Simulation summary

At the rigid-ion Morse (force field) level, zinc-blende ZnO (+1.6% strain applied along the [111] axis) (remark: without LO-TO splitting) shows a top zone-centre optical mode of 465 cm^-1. As measured, unstrained ZnO (P63mc) has a highest zone-centre phonon of 551.7 cm⁻¹ (single crystal, 10 K, inelastic neutron scattering). At the PBE+D3 level, nitratine (NaNO3) in R-3c (-1% biaxial strain in the (0001) plane) (remark: without LO-TO splitting) shows a top zone-centre optical mode of 1349 cm^-1. Experiment gives NaNO3 (R-3c) a highest zone-centre phonon of 1384 cm⁻¹ (powder, film, micro-Raman). According to MACE-MPA-0 (machine-learned potential), the strontium hafnium titanium oxide Sr₃HfTiO₇ in #107 (remark: without LO-TO splitting) has a top zone-centre optical mode of 702 cm^-1. According to MACE-MPA-0 (machine-learned potential), the zinc cadmium tantalum oxide ZnCdTa₂O₇ in #74 (remark: without LO-TO splitting) has a top zone-centre optical mode of 928 cm^-1. According to GGA-PBEsol, trigonal K₂GeF₆ (remark: without LO-TO splitting) has a top zone-centre optical mode of 582 cm^-1. Experiment gives it a highest zone-centre phonon of 630 cm⁻¹ (powder, Raman). According to GGA-PBEsol, a 2D slab of Bi₂SSeTe (+1.5% in-plane biaxial strain) (remark: without LO-TO splitting) has a top zone-centre optical mode of 219 cm^-1. At the RPBE level, MgSiN2 in P3m1 (+1.5% biaxial strain in the (0001) plane, other dimensions held) (remark: without LO-TO splitting) shows a top zone-centre optical mode of 996 cm^-1. As measured, unstrained MgSiN2 (wurtzite-derived orthorhombic, Pna21) has a highest zone-centre phonon of 1026 cm⁻¹ (powder, Raman). At the PET-OMat-S (machine-learned potential) level, VMnAg₅ intermetallic in #8 (remark: not the ground state; without LO-TO splitting) shows a top zone-centre optical mode of 183 cm^-1. At the LDA level, the platinum selenide PtSe₂ in #164 (using the PtS₂ cell parameters) (remark: without LO-TO splitting) shows a top zone-centre optical mode of 265 cm^-1. According to SevenNet-0 (machine-learned potential), the indium gallium aluminum nitride InGa₃Al₂N₆ in #156 (remark: without LO-TO splitting) has a top zone-centre optical mode of 738 cm^-1. At the GFN1-xTB (tight binding) level, ordered Si₀.₅Ge₀.₅ in #160 (biaxially strained by +1% in the (0001) plane, cell otherwise fixed) (remark: without LO-TO splitting) shows a top zone-centre optical mode of 391 cm^-1. In experiments on Si0.5Ge0.5 (diamond-type random alloy, Fd-3m), the highest zone-centre phonon is 490 cm⁻¹ (film, 300 K, Raman scattering). According to GGA-PBEsol, FeAsCl in #31 (P = 2.5 GPa) (remark: without LO-TO splitting) has a top zone-centre optical mode of 386 cm^-1. At the MACE-MPA-0 (machine-learned potential) level, In₃P₂Sb in #119 (remark: without LO-TO splitting) shows a top zone-centre optical mode of 298 cm^-1. As measured, In3P2Sb (alloy, F-43m) has a highest zone-centre phonon of 295 cm⁻¹ (film, room-temperature Raman scattering). At the PET-OMat-S (machine-learned potential) level, GaAlNP in #160 (remark: without LO-TO splitting) shows a top zone-centre optical mode of 653 cm^-1. According to GGA-PBEsol, Ru (P = 6 GPa) (remark: without LO-TO splitting) has a top zone-centre optical mode of 279 cm^-1. At the PET-MAD-S 1.6+D3(BJ) (machine-learned potential) level, ordered Ba₀.₂₅Sr₀.₇₅F₂ in #166 (remark: without LO-TO splitting) shows a top zone-centre optical mode of 358 cm^-1. According to GGA-PBE, TiNiAl intermetallic in #156 (remark: without LO-TO splitting) has a top zone-centre optical mode of 303 cm^-1. At the r²SCAN level, fluorite-type CoSi₂ in #225 (ε_biax = +0.8% in the (001) plane) (remark: without LO-TO splitting) shows a top zone-centre optical mode of 348 cm^-1. According to rVV10, WPtTe4 in P2/m (remark: without LO-TO splitting) has a top zone-centre optical mode of 175 cm^-1. According to MACE-MPA-0 (machine-learned potential), GaAl₆As₆Bi in #160 (remark: without LO-TO splitting) has a top zone-centre optical mode of 360 cm^-1. According to PET-OMAD-S (machine-learned potential), RbLaAl2As2 in Pm (remark: without LO-TO splitting) has a top zone-centre optical mode of 330 cm^-1. At the GGA-PBEsol level, the zinc chloride ZnCl₂ in #58 (remark: without LO-TO splitting) shows a top zone-centre optical mode of 300 cm^-1. According to PET-OMAD-S (machine-learned potential), the cadmium telluride CdTe (ε_biax = +1.5% in the (001) plane) (remark: without LO-TO splitting) has a top zone-centre optical mode of 142 cm^-1. Experiment gives unstrained CdTe (F-43m) a highest zone-centre phonon of 141 cm⁻¹ (Raman scattering). According to PET-OMat-S (machine-learned potential), Al2MnAg in P4/mmm (remark: without LO-TO splitting) has a top zone-centre optical mode of 305 cm^-1.